## ordered In0.25Ga0.75P [R3m, #160], -1.2% uniaxial strain along [1-100]
GGA-PBE results
directional harmonic mean hole mass ⟨1/mh*⟩⁻¹: 0.215 m0
energy relative to the unstrained structure: 1.162 meV per atom
uniaxial stress (+ tensile, − compressive): -1.380 GPa

## CoZnO3 [R-3, #148], +1% uniaxial strain along [0001]
B3LYP results
maximum local spin moment: 0.533 Bohr magnetons

## A15 Nb3Pt [Pm-3n], -1% biaxial strain in the (001) plane
GGA-PBEsol results
volume: 16.6 A^3/atom
observed: unstrained Nb3Pt (Pm-3n): volume = 16.96 Å³/atom (diffraction)

## LiMnF3 [R-3c, #167]
HSE results
remark: not the ground state
maximum local spin moment: 4.652 Bohr magnetons